First-principles data

## tetragonal LaMn₂GeSi (I4mm), +1.5% equibiaxial strain in (001)
WC results
magnetic moment per atom: 0.71 Bohr magnetons per atom

## monoclinic strontium scandium silver telluride (SrScAgTe₃) (C2/m)
MACE-MPA-0+D3(BJ) (machine-learned potential) results
volume: 28.9 Å³/atom

## tetragonal hafnium silver silicide (HfAgSi₂) (P4/nmm)
r2SCAN meta-GGA results
length of lattice vector a: 3.764 Å
c-axis length: 9.388 Å
calculated density: 8.552 g/cm^3
mean distance to the closest neighbouring atom: 2.691 Å

## monoclinic Ca₂CPNIBr (Pm)
GLLB-SC results
remark: doubtful
orientationally averaged effective hole mass (harmonic average): 1.641 mₑ

## tetragonal intermetallic Mn₅Fe₄Pd (P4/mmm)
GGA-PBEsol results
length of lattice vector a: 2.810 Å
c-axis length: 14.41 Å
calculated density: 8.822 g/cm^3
mean distance to the closest neighbouring atom: 2.430 Å

## monoclinic intermetallic Cu₈Sn₃ (C2/m), in the Ag₈Sn₃ lattice
GGA-PBEsol results
density of states N(E) averaged over approximately EF ± 0.4 eV: 0.327 states/eV per atom

## rhombohedral potassium cadmium magnesium arsenide (KCd₂Mg₂As₃) (R3̄m)
r2SCAN meta-GGA results
calculated density: 4.323 g/cm^3
mean distance to the closest neighbouring atom: 2.747 Å
length of lattice vector a: 4.450 Å
c-axis length: 36.10 Å
⟨dNN⟩ (Mg site, 3-fold coordination): 2.641 Å

## trigonal AuGa₂Sb₃As₆ (P3m1)
r²SCAN+D4 results
density of states N(E) averaged over approximately EF ± 0.4 eV: 0.326 states/eV per atom

## trigonal tantalum heminitride (P3̄1m), -0.75% equibiaxial strain in (0001)
HSE06 hybrid DFT results
density of states N(E) averaged over approximately EF ± 0.2 eV: 0.261 states/eV per atom
E(ε) − E(0): 2.687 meV atom⁻¹
average in-plane stress (σxx + σyy)/2 (tensile > 0): -4.097 GPa

## monoclinic intermetallic BaCuIn (C2/m)
PET-OMat-S (machine-learned potential) results
volume: 29.3 Å³/atom

## hexagonal zirconium copper phosphide (Zr₆CuP₂) (P6̄2m)
GGA-PBEsol results
length of lattice vector a: 7.239 Å
c-axis length: 3.629 Å
calculated density: 6.785 g/cm^3
mean distance to the closest neighbouring atom: 2.706 Å

## MnCoGe (Pnma)
GGA-PBEsol results
magnetic moment per atom: 1.21 Bohr magnetons per atom
lab value: net moment 1.38 μB/atom